| crystal | symmetry | measured | theory | static k value |
|---|---|---|---|---|
| triclinic CsC₄O₃N₂H₄I | P-1 | - | DFT (r2SCAN) | 4.6 |
| monoclinic CaWO₄ | P2/c | CaWO4 (I41/a): static permittivity 10 (ceramic, microwave frequency, sintered 1150 C) | DFT (r2SCAN) | 13.7 |
| monoclinic MgCd₂O₃ | Cc | - | DFT (r2SCAN) | 8.7 |
| orthorhombic BaCdO₂ | Pnma | - | DFT (r2SCAN) | 17.4 |
| hexagonal LaF₃ | P6₃/mmc | LaF3 (hexagonal, P-3c1): static permittivity 13 | DFT (r2SCAN) | 16.3 |
| TlTbTe2 | R-3m | - | r2SCAN and r2SCAN+rVV10 | 20.4 |
| tetragonal BaLaF₅ | P4/mmm | - | DFT (r2SCAN) | 16.5 |
| triclinic GeVO(PO₄) | P-1 | - | r2SCAN+U and HSE06 | 12.3 |
| tetragonal K₃Nb(O₂)₄ | I-42m | - | DFT (r2SCAN) | 10.4 |
| rhombohedral LiYSe₂ | R-3m | - | DFT (r2SCAN) | 18.8 |
| K3SiF7 | P4/mbm | - | DFT (r2SCAN) | 7.5 |
| perovskite KZnF₃ | Pm-3m | static permittivity 8.6 (single crystal, infrared reflectivity at room temperature) | DFT (r2SCAN) | 8.3 |
| Ba5SrS6 | C2/m | - | r2SCAN and r2SCAN+rVV10 | 12.4 |
| orthorhombic BaAu₂SnSe₄ | I222 | - | r2SCAN and r2SCAN+rVV10 | 12.8 |
| rhombohedral Sc₂S₃ | R-3 | - | DFT (r2SCAN) | 18.8 |
| trigonal SrSnTeO₆ | P312 | - | DFT (r2SCAN) | 8.7 |